| Compound | Space group | System | Theory | Remark | Result | expt. |
|---|---|---|---|---|---|---|
| HfSnGeSiO8 | #35 | superlattice with 1/1 periodicity | r²SCAN | - | hole conductivity effective mass (directional harmonic mean) 1.551 m_e | - |
| As2SSeI2 | Pmn21 | - | optB88-vdW | - | hole conductivity effective mass (directional harmonic mean) 0.646 m_e | - |
| InGa2AlP4 | Pm | - | r²SCAN | - | hole conductivity effective mass (directional harmonic mean) 0.263 m_e | - |
| rock-salt AgCl | - | - | LDA | - | hole conductivity effective mass (directional harmonic mean) 0.666 m_e | - |
| AlGaPAs | #115 | superlattice with 2/2 periodicity | LDA | - | hole conductivity effective mass (directional harmonic mean) 0.215 m_e | - |
| In2AlGaO6 | #146 | - | GGA-PBEsol | - | hole conductivity effective mass (directional harmonic mean) 1.688 m_e | - |
| CsKSn2P2 | #156 | superlattice with 1/1 periodicity | LDA | - | hole conductivity effective mass (directional harmonic mean) 0.300 m_e | - |
| Cu2ScAlO4 | #164 | superlattice with 1/1 periodicity | LDA | - | hole conductivity effective mass (directional harmonic mean) 1.095 m_e | - |
| SnGeC2 | #186 | - | GGA-PBEsol | - | hole conductivity effective mass (directional harmonic mean) 0.313 m_e | - |
| Ag2TaNbO6 | R32 | 2 + 2 superlattice | GGA-PBEsol | - | hole conductivity effective mass (directional harmonic mean) 1.641 m_e | - |
| Mg3O2S | #164 | - | GGA-PBE | doubtful | hole conductivity effective mass (directional harmonic mean) 0.495 m_e | - |
| 2H-WSe2 | - | - | r²SCAN | - | hole conductivity effective mass (directional harmonic mean) 0.776 m_e | WSe2 (monolayer, P63/mmc): hole mass 0.45 m_e (monolayer, temperature dependence of Shubnikov-de Haas oscillation amplitude) |
| InGa2AlAs2P2 | #6 | superlattice with 3/3 periodicity | GGA-PBE | - | hole conductivity effective mass (directional harmonic mean) 0.178 m_e | - |
| Sc2In2AlGaN6 | #8 | superlattice with 1/1 periodicity | GGA-PBE | doubtful | hole conductivity effective mass (directional harmonic mean) 2.071 m_e | - |
| CdMgZn2S4 | #156 | - | PBE+D3(BJ) | - | hole conductivity effective mass (directional harmonic mean) 0.541 m_e | - |
| zinc-blende AlP | - | - | GGA-PBEsol | - | hole conductivity effective mass (directional harmonic mean) 0.346 m_e | - |
| HfSi2C3 | P63mc | - | GGA-PBEsol | - | hole conductivity effective mass (directional harmonic mean) 0.465 m_e | - |
| SnPtSe2S2 | #10 | superlattice with 4/4 periodicity | rev-vdW-DF2 | - | hole conductivity effective mass (directional harmonic mean) 0.487 m_e | - |
| Zn2SSe | #156 | - | r²SCAN | - | hole conductivity effective mass (directional harmonic mean) 0.378 m_e | - |
| MoTeSe | R3m | - | PBE+D3(BJ) | - | hole conductivity effective mass (directional harmonic mean) 1.039 m_e; VRH shear modulus G 39.80 GPa; aggregate Young's modulus Y (VRH) 95.63 GPa; elastic constant C11 159.5 GPa; elastic constant C12 36.23 GPa; elastic constant C13 20.20 GPa | - |
| Sn4SSe3 | #6 | - | LDA | - | hole conductivity effective mass (directional harmonic mean) 0.433 m_e | - |
| CdZnSSe | #156 | - | SCAN | - | hole conductivity effective mass (directional harmonic mean) 0.339 m_e | - |
| Zn2AlInP2S2 | R3m | 1 + 1 superlattice | GGA-PBEsol | - | hole conductivity effective mass (directional harmonic mean) 0.291 m_e | - |
| Sr2MgZnF8 | P4/mmm | 1 + 1 superlattice | LDA | - | hole conductivity effective mass (directional harmonic mean) 1.986 m_e | - |
| Hg2MgZnS4 | #156 | superlattice with 2/2 periodicity | GGA-PBEsol | - | hole conductivity effective mass (directional harmonic mean) 0.258 m_e | - |
| Ga4P2SbAs | #8 | superlattice with 1/1 periodicity | GLLB-SC | - | hole conductivity effective mass (directional harmonic mean) 0.172 m_e | - |
| GaN | #194 | - | GGA-PBEsol | doubtful: it relaxed to a cell whose proportions differ from the given one's by over 8% | hole conductivity effective mass (directional harmonic mean) 0.328 m_e | GaN (wurtzite, P63mc): hole mass 0.8 m_e |
| GaAlAs2 | #26 | - | vdW-DF-C09 | - | hole conductivity effective mass (directional harmonic mean) 0.196 m_e | - |
| MgCdSeS | I212121 | 1 + 1 superlattice | GGA-PBEsol | - | hole conductivity effective mass (directional harmonic mean) 0.438 m_e | - |
| KNaLi2Cl2I2 | #160 | superlattice with 1/1 periodicity | PBE+D3 | - | hole conductivity effective mass (directional harmonic mean) 0.822 m_e | - |
| calcite-type AlBO3 | - | - | GGA-PBEsol | - | hole conductivity effective mass (directional harmonic mean) 1.259 m_e | - |
| cubic BaTiO3 | - | - | PBE+U | doubtful | hole conductivity effective mass (directional harmonic mean) 1.108 m_e | - |